PbCO$_{4}$ (No. 125) by GGA-PBE → volume 11.6 Å³ per atom
Ta$_{3}$NbN$_{4}$O$_{4}$ (No. 8), biaxially strained by -2% in the (100) plane by r²SCAN → volume 13.3 Å³ per atom
NbTiSi$_{2}$ (No. 47) by PET-OMat-S (machine-learned potential) → volume 15.4 Å³ per atom
PbHgSeTe (No. 25) by GGA-PBEsol → volume 36.7 Å³ per atom
Ta$_{11}$V$_{2}$Co$_{13}$ (No. 166) by GGA-PBE → volume 13.7 Å³ per atom
TaNbO$_{5}$ (No. 8) by MACE-MPA-0+D3(BJ) (machine-learned potential) → volume 14.3 Å³ per atom
Sc$_{4}$O$_{3}$S$_{3}$ (No. 10), under an applied pressure of 4 GPa by SevenNet-0 (machine-learned potential) → volume 15.0 Å³ per atom
B$_{2}$NAs (No. 156) by DFT-LDA → volume 9.5 Å³ per atom
mu-Nb$_{6}$Co$_{7}$, biaxially strained by +1% in the (0001) plane by PET-OMat-S (machine-learned potential) → volume 13.9 Å³ per atom
Sn$_{2}$GeSiO$_{8}$ (No. 65), uniaxial strain ∥ [010]: +0.75% by rigid-ion Morse (force field) → volume 10.4 Å³ per atom
HfWO$_{5}$ (No. 107) by SevenNet-0 (machine-learned potential) → volume 19.7 Å³ per atom
CdHgSe$_{2}$ (No. 115) by r2SCAN+D3(BJ) → volume 28.8 Å³ per atom
Ni3Zn3GaSb (Amm2), +2.4% biaxial strain in the (001) plane by GGA-PBEsol → volume 13.7 Å³ per atom
SrHfO$_{3}$ (strontium hafnate) (No. 38) by PET-OMAD-S (machine-learned potential) → volume 13.8 Å³ per atom
GeS (germanium monosulfide) (No. 160), biaxially strained by -1.5% in the (0001) plane by AM05 → volume 19.6 Å³ per atom [experiment: unstrained GeS (Pnma): volume 20.48 Å³/atom (diffraction)]
VNbO4 (Cmmm), -1% biaxial strain in the (100) plane by GGA-PBE → volume 11.0 Å³ per atom